Simulation summary

We ran r2SCAN+SOC on Ba2AuP (Fm-3m) and found that its V/N is 31 Å³ per atom. When Pt5ZnAl2 (Cmmm) is calculated with GGA-PBEsol, the V/N is 14 Å³ per atom. When Ga4P3Bi (P-43m) is calculated with PBEsol+D3, the V/N is 23 Å³ per atom. When wolframite-type MgMoO4 (-1.2% biaxial strain in the (001) plane) is calculated with PET-OMat-S (machine-learned potential), the V/N is 11 Å³ per atom. Experiment gives unstrained MgMoO4 (C2/m) a volume of 13.23 Å³/atom (293 K, diffraction). We ran PET-OMAD-S (machine-learned potential) on Ga3N2As (I-4m2) and found that its V/N is 15 Å³ per atom. When BaAu2Ni (R-3m) is calculated with LDA, the V/N is 23 Å³ per atom. We ran HSE on ZrTi2C (C2/m) and found that its V/N is 16 Å³ per atom. We ran LDA on YCuSe2 (R-3m) and found that its V/N is 27 Å³ per atom.